formula; symmetry; case; functional; theoretical smallest direct gap [eV]; measured
ordered Cd0.5Zn0.5S; P3m1; -; r2SCAN meta-GGA; 1.872; -
MgZn2O3; P3m1; uniaxially strained by +1.5% along [0001]; r2SCAN meta-GGA; 1.743; MgZn2O3 (alloy, P63mc): band gap 3.99 eV (film, optical transmission)